tetragonal LaVO₄ (lanthanum orthovanadate) in I4₁/a
functional: r²SCAN
remark: without LO-TO splitting
top zone-centre optical mode: 851 1/cm
experiment: LaVO4 (P21/c): highest zone-centre phonon = 882 cm⁻¹ (single crystal, polarized Raman)

BaAs2F8 in C2/m
functional: r2SCAN+rVV10
remark: has imaginary modes; without LO-TO splitting
top zone-centre optical mode: 678 1/cm

monoclinic RbVO₂(SO₄)·3H₂O in P2₁
functional: r²SCAN
remark: without LO-TO splitting
top zone-centre optical mode: 3694 1/cm

tetragonal MgCdGe₂As₄ in I4̄
functional: r2SCAN+rVV10
remark: without LO-TO splitting
top zone-centre optical mode: 299 1/cm

orthorhombic Fe₂(HPO₃)F₂ in Pnma
functional: r2SCAN+U
remark: without LO-TO splitting
top zone-centre optical mode: 2566 1/cm

BaBi2Se4 in Cmcm
functional: r2SCAN+rVV10
remark: has imaginary modes; without LO-TO splitting
top zone-centre optical mode: 186 1/cm

hexagonal La₃ZrSb₅ in P6₃/mcm
functional: r2SCAN+rVV10
remark: without LO-TO splitting
top zone-centre optical mode: 224 1/cm

NaNd2RuO6 in P21/c
functional: r²SCAN
remark: without LO-TO splitting
top zone-centre optical mode: 681 1/cm